RbU(SO4)2 (P63/mmc): calculated and measured properties

Volume
- measured: 14.59 Å³/atom (296 K, diffraction)
- calculated, r²SCAN+U: 14.43 Å³/atom